DFT results

We ran MS-PBEl on the (100) surface of Au3Ag2In2 (C2/m) (11.8 Å film) and found that its work function is 4.23 eV.
We ran hybrid DFT (HSE06) on W substituting for Mo in Mo6GaSi (Pm-3) (1 in 24) (remark: doubtful: it includes the strain energy of another functional's geometry) and found that its substitution energy is 0.33 eV.
We ran rVV10 on a sheet of WSeTe (C2/m) (1 layer) and found that its electronic density of states near the Fermi level (within about 0.2 eV) is 0.323 states/eV per atom.
When orthorhombic Sn$_3$In$_5$Au$_2$Cu$_2$ (Fmm2) is calculated with r2SCAN+SOC, the electronic density of states near the Fermi level (within about 0.4 eV) is 0.313 states/eV per atom.
We ran hybrid DFT (HSE06) on Sn substituting for Ti in Sr2HfTiO6 (C2/m) (1 in 4) and found that its length of lattice vector a is 9.804 Å, its unit-cell edge length b is 5.674 Å, its unit cell dimension c is 5.695 Å, its mean dopant-site bond length (CN = 6) is 2.032 Å and its change in average atomic volume is 1.367 %.
When the neutral titanium vacancy (VTi) in tetragonal Pd$_9$Ti$_2$Mg (P4/mmm) (48-atom host supercell, chemical potentials taken from the elemental phases) is calculated with hybrid DFT (HSE06) (remark: doubtful: it includes the strain energy of another functional's geometry), the energy of formation is 4.61 eV.
We ran hybrid DFT (HSE06) on a Zn_Cu center in CuS3SnY (Ama2, #40) (substituted fraction x = 1/6) and found that its theoretical largest eigenvalue gap in the neighborhood of the Fermi level is 2.087 eV and its theoretical energy gap between occupied and unoccupied states is 0.000 eV.
We ran MACE-MPA-0 (machine-learned potential) on tetragonal SnPb$_4$Te$_5$ (I4/mmm) and found that its mean atomic volume is 34.9 A^3/atom.
When the orthorhombic CuNiRu(010) surface (Imm2) (d$_{slab}$ = 9.0 Å) is calculated with DFT (PBEsol), the mean distance to the closest neighbouring atom is 2.489 Å, the slab thickness d between the centres of the outermost atoms is 7.278 Å and the shortest interatomic distance is 2.458 Å.
When rhombohedral Y$_4$Ba$_3$O$_9$ (R3) is calculated with PBEsol0, the theoretical largest eigenvalue gap in the neighborhood of the Fermi level is 5.544 eV and the theoretical energy gap between occupied and unoccupied states is 5.544 eV. As measured, it has a band gap of 5.59 eV (powder, diffuse reflectance).
We ran hybrid DFT (HSE06) on the monoclinic Na$_3$Fr$_2$I$_5$(010) surface (C2/m) (d$_{slab}$ = 7.4 Å) and found that its theoretical direct gap E$_g$,dir is 3.668 eV.
When neutral tellurium on the molybdenum site (TeMo) in rhombohedral ordered W$_{0.5}$Mo$_{0.5}$S$_{1.5}$Te$_{0.5}$ (R3m) (periodic cell with 54 atoms) is calculated with r2SCAN+D3(BJ), the total spin moment per cell is 2 μ_B and the largest atomic spin magnetic moment is 0.200 μ_B.
We ran HSE03 on the monoclinic Al$_3$Ga$_2$Zn$_2$(100) surface (C2/m) (d$_{slab}$ = 11.4 Å) and found that its work function is 4.29 eV.
We ran hybrid DFT (HSE06) on the orthorhombic BiNa$_2$Rb(100) surface (Pmmn) (d$_{slab}$ = 10.9 Å) and found that its E$_{vac}$ − E$_{VBM}$ is 3.39 eV.
We ran DFT (r2SCAN) on Hf substituting for Ca (10-fold site) in Ca3SiO (Imma) (1 in 18) and found that its substitution energy is 2.16 eV.
We ran PBEsol+D3(BJ) on InGaO2 (R-3m) (remark: doubtful: it includes the strain energy of another functional's geometry) and found that its formation energy from the elements is -1.59 eV per atom.
We ran DFT (PBEsol) on hexagonal GaZnMn$_4$C$_2$ (P$\bar{6}$m2) and found that its elastic constant C$_{13}$ is 119.5 GPa, its elastic constant C$_{33}$ is 306.0 GPa, its elastic constant C$_{44}$ is 103.6 GPa, its largest atomic spin magnetic moment is 1.858 μ_B, its Hill-averaged Poisson ratio is 0.271 and its v$_L$ (polycrystal) is 6.498 km s⁻¹.
We ran hybrid DFT (HSE06) on tetragonal AlMg$_2$NaS$_4$ (I$\bar{4}$2m) and found that its length of lattice vector a is 5.963 Å and its unit cell dimension c is 10.24 Å.
When the orthorhombic In$_6$Au$_2$Pd(001) surface (Immm) (d$_{slab}$ = 6.9 Å) is calculated with DFT (PBEsol), the surface formation energy is 0.75 J m⁻².
When orthorhombic Sn$_8$PtCo (C222) is calculated with DFT (r2SCAN), the average bond length from Co to its 8 closest atoms is 2.686 Å.
We ran r2SCAN+SOC on the tetragonal InRh$_3$Mg$_2$(110) surface (P4/mmm) (d$_{slab}$ = 6.6 Å) and found that its electronic density of states near the Fermi level (within about 0.2 eV) is 0.661 states/eV per atom.
We ran DFT (PBEsol) on V substituting for Ti in Gd2Ti2O7 (Fd-3m) (1 in 8) and found that its length of lattice vector a is 10.11 Å, its mean dopant-site bond length (CN = 6) is 1.934 Å and its change in average atomic volume is -0.349 %.
When cubic RuLaBa$_2$O$_6$ (Fm$\bar{3}$m) is calculated with SevenNet-l3i5 (machine-learned potential) (remark: not the ground state), the formation energy from the elements is -2.37 eV per atom.
We ran HSE03 on the monoclinic NiY$_2$F$_8$(110) surface (C2/m) (d$_{slab}$ = 5.5 Å) and found that its net magnetic moment μ is 0.18 Bohr magnetons per atom.